Computed values

compound & symmetry & system & theory & remark & result & measured \\
\hline
NiMnBa₂As₂N & P1, No. 1 & magnetic ordering: 120° spiral & DFT (r2SCAN) & doubtful & energy relative to the ferromagnetically initialized state 125.4 meV per Mn atom & - \\
SnNiErLi & F-43m, No. 216 & - & PET-OMat-S (machine-learned potential) & - & isotropic shear modulus μ (Hill approximation) 57.74 GPa; isotropic Young's modulus in the Voigt–Reuss–Hill (VRH) scheme 141.1 GPa; c11 150.9 GPa; c12 51.14 GPa; c44 63.64 GPa; Voigt-Reuss-Hill Poisson ratio ν_VRH 0.222 & - \\
Ni4Ga3Ge & R3 & - & DFT (PBEsol) & - & D(E) averaged from about 0.2 eV below to about 0.2 eV above EF 0.250 states/eV per atom & - \\
HgGe3C2 & P3m1 & on the lattice of PbGe3C2 & DFT (PBEsol) & doubtful & D(E) averaged from about 0.2 eV below to about 0.2 eV above EF 0.390 states/eV per atom & - \\
GaSn₃N & Cmcm, No. 63 & - & HSE12s & - & theoretical energy band gap 0.0 eV & - \\
Cu₂SrO₂ & I4₁/amd, No. 141 & uniaxial strain ∥ [110]: +0.75% & rigid-ion Morse (force field) & doubtful: it relaxed to a cell whose proportions differ from the given one's by over 8% & strain energy Es 0.108 meV per atom; tension-positive uniaxial stress 0.346 GPa & - \\
Fe₂CoSi & Fm-3m, No. 225 & - & PBEsol+DMFT & - & maximum dynamically screened moment of a d shell in the paramagnetic state 0.975 μB; largest equal-time local magnetic moment of any d shell 1.868 μB; m*/m_band 2.509 & - \\
Cd₃S₂Te & P6₃mc, No. 186 & - & Stillinger-Weber (force field) & - & isotropic shear modulus μ (Hill approximation) 30.16 GPa; isotropic Young's modulus in the Voigt–Reuss–Hill (VRH) scheme 76.08 GPa; c11 92.00 GPa; c12 33.26 GPa; c13 31.18 GPa; c33 103.1 GPa & - \\
NbY₃O₇ & Pnma, No. 62 & constrained to the La₃NbO₇ lattice & hybrid DFT (HSE06) & - & theoretical smallest valence-to-conduction band gap at the same k-point 4.455 eV & - \\
AgHBr₂ & I4/mcm, No. 140 & - & DFT (LDA) & - & theoretical smallest valence-to-conduction band gap at the same k-point 1.377 eV & - \\
CaBeO₂ & I-42d, No. 122 & - & revTPSS & - & absorption edge at α = 10 μm⁻¹ 5.737 eV; reflectance (589 nm) 10.41 %; refractive index at 589 nm 1.953; extinction coefficient κ (λ = 589 nm) 0.000; refractive index at 193 nm 2.544; extinction coefficient κ (λ = 193 nm) 0.685 & - \\
Sc3Pd2Hg & P4/mmm & - & DFT (PBEsol) & - & bulk modulus 107 GPa & - \\
Al₂NiPt₂Ru₃ & P4/mmm, No. 123 & applied [001]–[110] shear of +3.6% & DFT (r2SCAN) & - & theoretical energy band gap 0.0 eV & - \\
PtSn₂VS₈ & P-3m1, No. 164 & - & r2SCAN+rVV10 & - & D_calc 4.933 g/cm^3; mean nearest-neighbour distance 2.477 angstrom; unit-cell parameter a 3.555 angstrom; lattice constant c 22.75 angstrom; mean S-site bond distance (CN = 3) 2.477 angstrom & - \\
Ag6AsPTe8 & Pm & - & DFT (LDA) & doubtful: it includes the strain energy of another functional's geometry & E_f 0.2 eV/atom & - \\
Ti3Co4 & I4/mmm & - & LDA (VWN) & - & D(E) averaged from about 0.2 eV below to about 0.2 eV above EF 1.409 states/eV per atom; spin polarisation in the vicinity of the Fermi level -56.52 %; maximum spin magnetic moment on a single atom 1.342 μB & - \\
Ag₃CoC₆N₆ & P-31m, No. 162 & - & revTPSS & - & harmonic mean of the directional hole effective masses 1.110 m0 & - \\
germanium(IV) sulfide & I-42d, No. 122 & uniaxial strain ∥ [001]: -1.5% & hybrid DFT (HSE06) & - & mean lateral strain ε_lat 0.784 % & - \\
HgZnSeTe & Pmm2 & - & DFT (PBEsol) & - & D_calc 6.956 g/cm^3; mean nearest-neighbour distance 2.567 angstrom; unit-cell parameter a 4.269 angstrom; lattice constant b 4.321 angstrom; lattice constant c 6.116 angstrom; mean Hg-site bond distance (CN = 4) 2.727 angstrom & - \\
WZr₃Se₈ & R-3m, No. 166 & - & rVV10 & - & cell volume per atom 25 Å3/atom & - \\
C₄H₁₀N₂O₄ & P2₁2₁2₁, No. 19 & at 8 GPa & r2SCAN+D3(BJ) & - & unit-cell parameter a 5.189 angstrom; lattice constant b 9.495 angstrom; lattice constant c 10.47 angstrom; D_calc 1.934 g/cm^3; mean nearest-neighbour distance 1.088 angstrom; shortest center-to-vertex distance in the C coordination polyhedron 1.081 angstrom & C4H10N2O4 (P212121): a = 5.593, b = 9.827, c = 11.808 Å (diffraction, on the paper's own axes) \\
CrP2Se6 & R3 & +3% biaxial strain in the (0001) plane & r2SCAN+rVV10 & - & theoretical energy band gap 0.0 eV & - \\
VTa₇ & Pmmm, No. 47 & +0.8% isotropic strain within the (100) plane & DFT (r2SCAN) & - & longest V bond length in the first coordination shell 2.847 angstrom; strain perpendicular to the (100) plane -0.921 % & - \\
Ni₇Pt & Cmmm, No. 65 & - & PET-OMat-S (machine-learned potential) & - & isotropic shear modulus μ (Hill approximation) 88.65 GPa; isotropic Young's modulus in the Voigt–Reuss–Hill (VRH) scheme 232.7 GPa; Voigt-Reuss-Hill Poisson ratio ν_VRH 0.312; vL (polycrystal) 5.440 km/s; transverse elastic wave velocity in the polycrystal 2.842 km/s; elastic-constant Debye temperature TD 419.9 K & - \\
RuNi2Ge4 & R-3m & - & PET-OMat-S (machine-learned potential) & - & c44 79.99 GPa; Voigt-Reuss-Hill Poisson ratio ν_VRH 0.337; vL (polycrystal) 5.011 km/s; transverse elastic wave velocity in the polycrystal 2.484 km/s; elastic-constant Debye temperature TD 334.3 K & - \\
V₂SSe₃ & Pmn2₁, No. 31 & - & PBEsol+DMFT & - & maximum dynamically screened moment of a d shell in the paramagnetic state 0.672 μB; largest equal-time local magnetic moment of any d shell 1.921 μB; m*/m_band 1.629 & - \\
Ge2STe & R3m & -1.5% biaxial strain in the (0001) plane & optB88-vdW & without LO-TO splitting & maximum zone-center phonon frequency (no LO-TO splitting) 231 cm^-1 & - \\
fcc nickel & - & - & LDA (VWN) & - & net magnetic moment μ 0.6 μB/atom & saturation moment per atom = 0.62 μB (0 K) \\
Zn2HfZrN4 & P2/m & - & PET-MAD-S 1.6 (machine-learned potential) & - & E_f -1.1 eV/atom & - \\
MoCrF₆ & R-3, No. 148 & - & DFT (r2SCAN) & - & E_f -2.8 eV/atom & - \\
lithium aluminum selenide & I-42d, No. 122 & - & hybrid DFT (HSE06) & - & theoretical smallest valence-to-conduction band gap at the same k-point 3.999 eV; harmonic mean of the directional hole effective masses 0.565 m0 & LiAlSe2 (Pna21): band gap = 3.6 eV (powder, optical band gap) \\
K5AgO2Se & P4/mmm & - & DFT (r2SCAN) & doubtful & harmonic mean of the directional hole effective masses 2.254 m0 & - \\